Computed values

We ran SevenNet-l3i5 (machine-learned potential) on Ta3Se (Pm-3n) and found that its cell volume per atom is 17.2 Å³ per atom.
When cubic TaRuCoMg (F-43m, #216) (on the lattice of TaRuCoZn) is calculated with HISS, the average DOS within approximately ±0.2 eV of the Fermi level is 0.123 states/eV per atom and the largest atomic spin magnetic moment is 1.291 μB.
We ran r2SCAN+SOC on rhombohedral PtCoO2 (R-3m, #166) (+2.25% shear strain between [0001] and [11-20]) and found that its average DOS within approximately ±0.2 eV of the Fermi level is 0.114 states/eV per atom, its strain-induced change in total energy is 1.397 meV atom⁻¹ and its shearing stress is 1.943 GPa.
We ran optPBE-vdW on tetragonal Cd3SnSe4 (I-42m, #121) and found that its cell volume per atom is 32.4 Å³ per atom.
When HfNbInC (P-3m1) is calculated with MS-PBEl, the average DOS within approximately ±0.2 eV of the Fermi level is 0.263 states/eV per atom.
When trigonal InGa2PSb2 (P3m1, #156) (at 4 GPa) is calculated with DFT-PBEsol, the average DOS within approximately ±0.2 eV of the Fermi level is 0.091 states/eV per atom.
We ran DFT-PBEsol on trigonal Mg2GeO4 (P-3m1, #164) and found that its mean electronic dielectric constant ε∞ is 3.212, its orientationally averaged refractive index in the long-wavelength limit is 1.792 and its linear birefringence (e-ray index minus o-ray index) is 0.070. Experimentally, Mg2GeO4 (Fd-3m) has a refractive index of 1.769 (powder, at 589 nm, grain immersion in white light).
We ran SevenNet-l3i5 (machine-learned potential) on orthorhombic MgScZr2 (Pmm2, #25) and found that its cell volume per atom is 23.3 Å³ per atom.